C14 ZrCr2 (P63/mmc): calculated and measured properties

Volume: measured: 15.54 Å³/atom (diffraction) | calculated: PBEsol 14.61 Å³/atom; PET-OMat-S (machine-learned potential) 15.09 Å³/atom; PBE 15.15 Å³/atom; r2SCAN 14.98 Å³/atom
Lattice constant c: measured: 8.239 Å (MgZn2 type (C14)); 8.262 Å (hexagonal, X-ray diffraction); 8.272 Å (C14, unbaked, X-ray diffraction); 8.279 Å (hexagonal) | calculated: r2SCAN 8.06 Å
Lattice constant a: measured: 5.079 Å (hexagonal, X-ray diffraction); 5.13 Å (MgZn2 type (C14)); 5.102 Å (C14 (MgZn2 type), 298 K, X-ray diffraction); 5.114 Å (powder XRD) | calculated: r2SCAN 5.074 Å